Calculated properties

We ran WC on cubic Li2ZnGe (space group No. 216) (remark: doubtful) and found that its near-Fermi-level density of states (DOS, window half-width ≈ 0.2 eV) is 0.040 states/eV per atom.
We ran rev-vdW-DF2 on monoclinic ZrPtSe4 (space group No. 10) and found that its heat of formation is -0.78 eV/atom.
When tetragonal Pt2CuAl (space group No. 123) (ε_[001] = +3.6%, uniaxial) is calculated with DFT-PBEsol, the mean atomic volume is 13.7 A^3/atom.
We ran EAM (force field) on fcc aluminum (starting from the I4/mmm structure) and found that its mean atomic volume is 16.6 A^3/atom. When Al (Fm-3m) is measured, the volume is 16.60 Å³/atom (diffraction).
We ran DFT-PBEsol on YLuTa2O8 (space group P2) (at 4.5 GPa) and found that its maximum distance from O to its first-shell neighbors is 1.971 Å and its volume change is -2.774 %.
When tetragonal LaYAl2O6 (space group No. 121) (P = 3 GPa) is calculated with DFT-PBEsol, the volume change is -1.407 %.
When monoclinic ordered Mg0.6Zn0.4O (space group No. 12) (+0.8% isotropic strain within the (001) plane) is calculated with PET-OMAD-S (machine-learned potential), the strain energy Es is 1.108 meV per atom and the avg. in-plane stress (+ = tension) is 2.357 GPa.
When monoclinic LiAgCS3 (space group No. 9) is calculated with DFT-PBEsol, the hole effective mass (harmonic mean over directions) is 0.981 m_e.
We ran SevenNet-0 (machine-learned potential) on rhombohedral Li2VNbO6 (space group No. 146) and found that its G_Hill is 18.55 GPa, its Young's modulus E in the Hill approximation is 51.99 GPa, its c11 is 144.0 GPa, its c12 is 66.57 GPa, its c13 is 51.02 GPa and its c33 is 167.1 GPa.
When Na3ScAs2 (space group Cmmm) (at 2 GPa) is calculated with DFT-PBEsol, the near-Fermi-level density of states (DOS, window half-width ≈ 0.2 eV) is 0.325 states/eV per atom.
We ran PBE+D3(BJ) on trigonal WTaSe3Te (space group No. 156) (ε_[11-20] = -1.6%, uniaxial) and found that its near-Fermi-level density of states (DOS, window half-width ≈ 0.2 eV) is 0.684 states/eV per atom, its strain energy Es is 2.239 meV per atom and its longitudinal stress in uniaxial tension (+) or compression (−) is -1.472 GPa.
We ran r2SCAN+rVV10 on trigonal MoSeTe (space group No. 156) (P = 2 GPa) and found that its N(EF) is 0.268 states/eV per atom and its average Fermi velocity is 3.335 10⁵ m/s.
We ran DFT-HSE06 on orthorhombic Li2TiWO6 (space group No. 25) and found that its computed electronic band gap is 2.49 eV.
We ran DFT-PBEsol on monoclinic lithium niobate (space group No. 12) (ε_[010] = +1.6%, uniaxial) and found that its mean atomic volume is 12.1 A^3/atom. In the lab, unstrained LiNbO3 (R3c) shows a volume of 10.55 Å³/atom (diffraction).
When monoclinic copper(II) fluoride is calculated with SevenNet-0 (machine-learned potential) (remark: not the ground state), the mean atomic volume is 12.0 A^3/atom. As measured, it has a volume of 11.57 Å³/atom (diffraction).
We ran DFT-PBEsol on Ru3Sb (space group Pmmn) (remark: without LO-TO splitting) and found that its highest Γ-point phonon frequency is 239 1/cm.
We ran SevenNet-0 (machine-learned potential) on D022 TaAl3 (space group I4/mmm) and found that its frequency of the lowest Γ-point optical mode (negative values denote imaginary frequencies) is 122.2 1/cm.
We ran DFT-PBE on tetragonal CuCo2Ni (space group No. 139) and found that its magnetic moment per atom is 0.98 Bohr magnetons per atom.
We ran PET-OMAD-S (machine-learned potential) on trigonal Pb3P2As4I4 (space group No. 156) and found that its frequency of the lowest Γ-point optical mode (negative values denote imaginary frequencies) is -75.79 1/cm.
When hexagonal MgBeSe2 (space group No. 186) is calculated with DFT-PBE, the static dielectric constant ε0 is 8.3.
We ran DFT-PBE on orthorhombic Ga7P6As (space group No. 44) (ε_[100] = +1%, uniaxial) and found that its hole effective mass (harmonic mean over directions) is 0.182 m_e, its strain energy Es is 0.812 meV per atom and its longitudinal stress in uniaxial tension (+) or compression (−) is 1.240 GPa.
When KBiHf2O6 (space group Amm2) (+4.5% biaxial strain in the (001) plane) is calculated with DFT-PBE, the computed electronic band gap is 3.08 eV.
When In2PAs (space group P-4m2) (+2% biaxial strain in the (110) plane) is calculated with PW91, the frequency of the lowest Γ-point optical mode (negative values denote imaginary frequencies) is 54.92 1/cm.
We ran DFT-HSE06 on trigonal Ge5Si (space group No. 156) (-1% isotropic strain within the (0001) plane) and found that its computed direct band gap is 1.084 eV.